Computed values

WC predicts that a thin (11-20)-oriented layer of TaN (tantalum mononitride) (about 7 Å thick) has a calculated band gap of 0.0 eV.
PET-OMAD-S (machine-learned potential) predicts that In2Ga3As5 [R3m] has a cell volume per atom of 25 Å³/atom.
PBE gives trigonal AlCHfNb [#164] a density of electronic states g(E) within roughly 0.4 eV on either side of the Fermi level of 0.348 states/eV per atom.
Experimentally, SnSb (Fm-3m) has a volume of 28.79 Å³/atom (diffraction). PBEsol gives orthorhombic SnSb (tin antimonide) [#53] a cell volume per atom of 28 Å³/atom.
MACE-MPA-0 (machine-learned potential) gives In2CuIrSn2 [R-3m] a G<sub>H</sub> of 21.75 GPa, an aggregate Young's modulus Y (VRH) of 58.79 GPa, a single-crystal elastic constant C11 of 99.70 GPa, a single-crystal elastic constant C12 of 53.30 GPa, a single-crystal elastic constant C13 of 49.72 GPa and a single-crystal elastic constant C33 of 89.98 GPa.
PBEsol gives the (001) surface of Li4NH [I41/a] (12.3 Å film) a calculated band gap of 1.1 eV.
PBEsol gives orthorhombic CGeSi<sub>4</sub> [#44] a cell volume per atom of 17 Å³/atom.
PBE gives a Zr-on-Hf substitution (Zr<sub>Hf</sub>) (14-fold site) in hexagonal Hf<sub>5</sub>Sb<sub>4</sub> [#193] (1 in 20) a unit-cell edge length a of 8.778 Å, a c of 5.909 Å, an average distance from the impurity site to the 14 nearest atoms of 3.250 Å and a volumetric strain based on volume per atom of 0.093 %.
PBE gives the (010) surface of monoclinic HfZrO<sub>4</sub> (HZO) [#7] (10.1 Å film) an IP of 7.0 eV.
PBEsol gives trigonal C<sub>2</sub>Mo<sub>2</sub>NbTa [#156] a density of electronic states g(E) within roughly 0.4 eV on either side of the Fermi level of 0.406 states/eV per atom.
PBE gives the (010) surface of TiPtSi [Pnma] (3.8 Å film) an electron work function of 4.4 eV.
MACE-MPA-0 (machine-learned potential) gives the (111) surface of Ru3Sb [Pm-3m] (6.8 Å film) a γ<sub>surf</sub> of 1.4 J/m2.
LDA predicts that monoclinic Ga<sub>3</sub>In<sub>3</sub>P<sub>5</sub>Sb [#6] (remark: doubtful: it includes the strain energy of another functional's geometry) has a ΔE<sub>f</sub> of -0.2 eV atom⁻¹.
MACE-MPA-0 (machine-learned potential) predicts that CoCu3 [R-3m] has a cell volume per atom of 12 Å³/atom.
PBEsol gives the (11-20) surface of trigonal AlGaPSb [#156] (8.2 Å film) a calculated band gap of 1.2 eV.
r2SCAN gives a neutral missing Cu atom (V<sub>Cu</sub>) in cubic Laves phase Cu<sub>2</sub>Mg (24-atom cell, Mg-rich) a formation enthalpy of 1.0 eV.
PBEsol gives a Li-on-Co substitution (Li<sub>Co</sub>) in a sheet of CoCl<sub>2</sub> (cobalt dichloride) (14.3% Li) an electron work function of 6.3 eV.
PBEsol gives a Ge-on-Si substitution (Ge<sub>Si</sub>) (next to 2 Pd, 5 Si, 2 Ti and 3 Zr) in monoclinic PdSi<sub>4</sub>TiZr<sub>2</sub> [#6] (25% Ge) a density of electronic states g(E) within roughly 0.4 eV on either side of the Fermi level of 0.435 states/eV per atom.
PBE gives a neutral Al-on-Ag antisite defect (Al<sub>Ag</sub>) in triclinic AgAl<sub>3</sub> [#2] (32-atom cell) a density of electronic states g(E) within roughly 0.4 eV on either side of the Fermi level of 0.355 states/eV per atom.
PBE+U predicts that LiNbO3-type FeGaO<sub>3</sub> (remark: not the ground state; doubtful: it includes the strain energy of another functional's geometry) has a mixing enthalpy with respect to R-3c Fe<sub>2</sub>O<sub>3</sub> and R-3c Ga<sub>2</sub>O<sub>3</sub> of -242.7 meV per atom.
MACE-MPA-0 (machine-learned potential) gives a S-on-N substitution (S<sub>N</sub>) in tetragonal AsLiN<sub>4</sub>NaP [#82] (1 in 16) a ΔE<sub>sub</sub> of 1.1 eV.
PBEsol gives a Sb-on-Mg substitution (Sb<sub>Mg</sub>) (site 2 of 3) in trigonal Cd<sub>3</sub>Mg<sub>3</sub>SeTe<sub>5</sub> [#156] (1 in 9) (remark: doubtful: the moment doesn't fit the electron count, so bands are partly filled on this k-mesh) a net spin magnetic moment per cell of 0.779 μ_B and a largest local spin magnetic moment μ<sub>spin</sub> of 0.174 μ_B.
r²SCAN+D3(BJ) predicts that Te substituting for Se in HfSSe [P-6m2] (1 in 8) (remark: doubtful: the average over energy may be far from the value at the Fermi level itself, and can even change the other way) has a density of electronic states g(E) within roughly 0.4 eV on either side of the Fermi level of 0.161 states/eV per atom.
PBEsol predicts that a Fe-on-Pd substitution (Fe<sub>Pd</sub>) in tetragonal Ge<sub>2</sub>NiPd<sub>2</sub>Ru [#115] (1 in 8) has a density of electronic states g(E) within roughly 0.4 eV on either side of the Fermi level of 0.669 states/eV per atom, a spin polarization around the Fermi energy of -15.18 %, a net spin magnetic moment per cell of 4.069 μ_B and a largest local spin magnetic moment μ<sub>spin</sub> of 2.785 μ_B.
r2SCAN gives tetragonal Ge<sub>2</sub>IrNi<sub>3</sub>Si<sub>2</sub> [#107] a density of electronic states g(E) within roughly 0.4 eV on either side of the Fermi level of 0.224 states/eV per atom.
HSE06 predicts that monoclinic Ge<sub>2</sub>Si<sub>9</sub>Sn [#8] has a calculated band gap of 0.9 eV.
LDA gives a thin (001)-oriented layer of SrS (strontium sulphide) (about 9 Å thick, with Pb for the outermost Sr) an average nearest-neighbor distance of 2.843 Å, a vertical distance between the top and bottom atoms of 5.747 Å and a distance from a substituted site to the nearest host atom in the film of 2.811 Å.
HSEsol gives the (100) surface of tetragonal HfSiSe (hafnium silicon selenide) [#129] (7.2 Å film) an IP of 4.8 eV.
PBE predicts that the (110) surface of Mg2PtAg [P4/mmm] (4.4 Å film) (remark: doubtful) has a density of electronic states g(E) within roughly 0.2 eV on either side of the Fermi level of 0.407 states/eV per atom.
SevenNet-l3i5+D3(BJ) (machine-learned potential) gives a neutral native Ca interstitial (Ca<sub>i</sub>) in hexagonal CCaFKO<sub>3</sub> [#187] (28-atom cell, from the pure elements) a formation enthalpy of 1.1 eV.
HSE06@PBE gives the (010) surface of orthorhombic GeSi<sub>4</sub>Sn [#44] (18.0 Å film, hydrogen-capped) a calculated band gap of 0.9 eV.
Experiment gives SnS2 (P-3m1) an ionisation energy of 6.54 eV. HSE06@PBE gives a 2D form of 4H-tin(IV) sulfide (2 layers) an IP of 7.3 eV.